Simulation summary

formula	symmetry	system	theory	remark	result	measured
VNb intermetallic	P4/nmm	-	HSE	-	V/N 15.5 Å3/atom	-
Ti4AsN2S	P-6m2	-	GGA-PBEsol	-	electron-phonon resistivity at 300 K 19.2 uOhm cm	-
SrLaAg2Ga2 intermetallic	P-3m1	-	SevenNet-0 (machine-learned potential)	without LO-TO splitting	highest Γ-point phonon frequency 130 cm⁻¹	-
Hg3Zn2Te5 (mercury zinc telluride)	I-4m2	uniaxial strain ∥ [001]: +2.4%	GGA-PBEsol	-	lowest zone-center optical phonon frequency (negative if imaginary) 19.87 cm⁻¹	-
In2TeS4	C2/m	(001) plane strained biaxially by -0.75%	rVV10	-	lowest zone-center optical phonon frequency (negative if imaginary) -33.59 cm⁻¹	-
NbMo2W intermetallic	Ama2	-	GGA-PBEsol	-	V/N 16.2 Å3/atom	-
zinc blende SiGe	-	[001], [110] shear strain component = +1.2%	Tersoff (force field)	-	lowest zone-center optical phonon frequency (negative if imaginary) 443.3 cm⁻¹	-
Na4BeAs2 (sodium beryllium arsenide)	R-3m	-	GGA-PBEsol	-	V/N 24.8 Å3/atom	-
ScNiCu	Cmcm	-	GGA-PBEsol	-	E_form -0.38 eV atom⁻¹	-
HgGa2Se2 (mercury gallium selenide)	R-3m	-	GGA-PBEsol	-	lowest zone-center optical phonon frequency (negative if imaginary) 13.72 cm⁻¹	-
Ti4C5 (titanium carbide)	I4/m	at the lattice parameters of Ti4O5	GGA-PBEsol	-	DOS within ~0.2 eV of E_F 0.374 states/eV per atom	-
HfTa2N (hafnium tantalum nitride)	P4/nmm	pressurized to 2 GPa	GGA-PBEsol	-	lowest zone-center optical phonon frequency (negative if imaginary) 72.07 cm⁻¹	-
CdZnPb2Sb4 (cadmium zinc lead antimonide)	I-4	-	r2SCAN+SOC	doubtful: it includes the strain energy of another functional's geometry	E_form -0.01 eV atom⁻¹	-
MgHgSi2Sb4	I-4	-	GGA-PBEsol	-	calculated band gap E_g 0.21 eV	-
BN	P-6m2	-4.5% uniaxial strain along [1-100]	r2SCANh	-	calculated lowest direct bandgap 5.865 eV	BN (hexagonal (layered), P63/mmc): smallest direct gap 6.42 eV (film, 300 K, photocurrent excitation spectroscopy)
Si5C	Imm2	pressurized to 4.5 GPa	GGA-PBEsol	-	longest Si–neighbour distance in the first coordination sphere 2.316 Å; relative volume change -3.586 %	-
Rb2AuAgS2 (rubidium gold silver sulfide)	C2/m	-	PET-OMAD-S (machine-learned potential)	without LO-TO splitting	highest Γ-point phonon frequency 353 cm⁻¹	-
AlTaO4 (aluminum tantalum oxide)	P2/c	-	HSE	-	calculated lowest direct bandgap 5.523 eV	-
VRuGe (vanadium ruthenium germanide)	P-6m2	at the lattice parameters of NbRuGe	r²SCAN	without LO-TO splitting	highest Γ-point phonon frequency 248 cm⁻¹	-
CdHgZn3Se5 (cadmium mercury zinc selenide)	R3m	-	PET-OMAD-S (machine-learned potential)	-	elastic stiffness coefficient c44 18.67 GPa; Voigt-Reuss-Hill Poisson ratio ν_VRH 0.336; aggregate compressional wave velocity V_P 3.718 km s⁻¹; transverse elastic wave velocity in the polycrystal 1.849 km s⁻¹; Debye temperature Θ_D from the average sound velocity 212.0 K	-
SrO (strontium oxide)	P63mc	at the lattice parameters of BaO	GGA-PBEsol	-	calculated band gap E_g 2.12 eV	unstrained SrO (phase not stated): band gap 5.7 eV (indirect, approximate)
KNa2VO8 (potassium sodium vanadium oxide)	I-42m	-	GGA-PBEsol	-	E_form -1.31 eV atom⁻¹	-
Sc3NiGa3Ge2 (scandium nickel gallium germanide)	P-62m	-	SevenNet-0 (machine-learned potential)	-	B_0 92 GPa	-
LaY3Pd4O10 (lanthanum yttrium palladium oxide)	Pm	-	GGA-PBEsol	-	transverse elastic wave velocity in the polycrystal 2.681 km s⁻¹; Debye temperature Θ_D from the average sound velocity 385.8 K	-